* barium iron tin oxide (BaFe2SnO6) (No. 123), at 1.5 GPa: PBEsol volume 11.1 Å³/atom
* AlGaAs2 (Cm): MACE-MPA-0 (machine-learned potential) volume 23.6 Å³/atom
* tantalum niobium vanadium nitride (Ta2Nb2VN5) (No. 12), at 9 GPa: PET-OMAD-S (machine-learned potential) volume 9.9 Å³/atom
* InGa3Se3S (No. 156), at 2 GPa: PET-OMat-S+D3(BJ) (machine-learned potential) (remark: without LO-TO splitting) top optical phonon 321 cm-1
* GeSi2 (No. 8): AM05 (remark: doubtful) mean electron mass 0.29 m_e
* FePtNi6 intermetallic (No. 123), -1.5% biaxial strain in the (001) plane: WC net moment 0.82 μB/atom
* ordered Hf0.5Ti0.5N (No. 187): PET-MAD-S 1.6 (machine-learned potential) (remark: without LO-TO splitting) top optical phonon 681 cm-1
* ordered WSe1.5Te0.5, sheet: PBE (remark: doubtful) electron affinity 3.76 eV
* TiNbCo4Al2 (Pmm2): PET-OMat-S (machine-learned potential) shear modulus (Hill average) 66.94 GPa, Young's modulus (Hill average) 176.8 GPa
* ruthenium cobalt nickel silicide (RuCo2NiSi8) (No. 160), -1% biaxial strain in the (10-10) plane: PBE lattice constant c 38.28 Å, density 5.199 g/cm³, mean distance to the nearest neighbour 2.307 Å, shortest distance from Si to its first shell of neighbours 2.248 Å, longest distance from Si to its first shell of neighbours 2.777 Å, strain normal to the (10-10) plane 1.127 %
* magnesium tantalum oxide (MgTa2O6) (No. 136): PBEsol computed smallest direct gap 2.983 eV; vs experimental value: optical gap = 4.28 eV (at an unstated temperature, from the absorption edge in transmission, on a single crystal)
* CaFe2PAs (No. 156), at 4 GPa: r2SCAN net moment 0.03 μB/atom
* RuCoAl2 intermetallic (No. 123), +6.75% shear strain between [110] and [001]: LDA computed band gap 0.00 eV
* Fe2Pd intermetallic (No. 187): AM05 density of states within about 0.2 eV of the Fermi level 1.620 states/eV per atom, spin polarisation near the Fermi level -14.05 %, largest spin moment on one atom 2.856 μB
* PbCdSeTe (R3m): rev-vdW-DF2 (remark: doubtful: it includes the strain energy of another functional's geometry) energy of formation -0.20 eV/atom
* zinc blende CdS (No. 216), +1.5% uniaxial strain along [111]: revPBE computed smallest direct gap 1.149 eV; vs experimental value: unstrained CdS (sphalerite, F-43m): band gap = 2.42 eV (298 K)